First-principles data

Compound  Space group  Case  Theory  Remark  Result  measured
SnIn₂Rh₂  P-3m1  (10-10) surface plane, 11.5 Å film  r²SCAN+SOC  -  work function φ 4.50 eV  -
Al₂Ag₂S₂TeSe  P1  -  PET-OMat-S (machine-learned potential)  -  Hill shear modulus 18.84 GPa; isotropic Young's modulus in the Voigt–Reuss–Hill (VRH) scheme 50.45 GPa; largest normal-mode wavenumber at the simulation cell's Brillouin-zone center 405.7 cm⁻¹; mixing enthalpy with respect to Cc AgAlSTe and Cc AgAlSSe 4.438 meV/atom; Poisson's ratio (Voigt–Reuss–Hill average) 0.339; longitudinal wave velocity of the polycrystalline aggregate 4.131 km/s  -
α-MoB₂  -  -  DFT (PBEsol)  -  density of states within about 0.4 eV of the Fermi energy 0.497 states/eV per atom  -
GaInAsSb  P4mm  (110) surface plane, 8.1 Å film  DFT (PBEsol)  -  surface energy 0.34 J m-2  -
CuAu₃Mg₄  R-3m  (11-20) surface plane, 4.6 Å film  r2SCAN meta-GGA  doubtful  density of states within about 0.2 eV of the Fermi energy 0.403 states/eV per atom  -
Zn₆Cd₆S₉TeSe₂  P31m  -  DFT (PBEsol)  -  CBM effective mass 0.12 m_e  -
Ni₃MnBa₄As₄N₂  P1  -  MACE-MPA-0 (machine-learned potential)  -  Hill shear modulus 22.62 GPa; isotropic Young's modulus in the Voigt–Reuss–Hill (VRH) scheme 57.97 GPa; largest normal-mode wavenumber at the simulation cell's Brillouin-zone center 782.4 cm⁻¹; Poisson's ratio (Voigt–Reuss–Hill average) 0.281; longitudinal wave velocity of the polycrystalline aggregate 3.488 km/s; vt (polycrystal) 1.924 km/s  -
CuZr₂Hf  P4/mmm  (110) surface plane, 4.4 Å film  HISS  -  density of states within about 0.2 eV of the Fermi energy 0.672 states/eV per atom  -
ScLa₃O₆  Amm2  (010) surface plane, 4.7 Å film  HSE06 hybrid DFT  doubtful: the cell's symmetry or starting geometry may have kept it from a lower structure  calculated direct gap Eg,dir 2.214 eV  -
Cd₅Se₂Te₃  Imm2  -  DFT (PBEsol)  -  formation energy -0.45 eV atom⁻¹  -
Al₂ScSi  I-4m2  (100) surface plane, 9.7 Å film  r2SCAN meta-GGA  -  work function φ 3.89 eV  -
spinel Co₂ZnO₄  -  neutral Vac_Zn, 28-atom cell  DD-r²SCANH  -  calculated max. energy gap near EF 1.712 eV; calculated electronic gap between occupied and empty levels 0.000 eV; net magnetic moment of the simulation cell (spin only) 2 μ_B; maximum spin magnetic moment on a single atom 0.227 μ_B  Co2ZnO4 (Fd-3m): band gap 1.3 eV (film, x-ray photoemission and absorption with optical spectroscopy)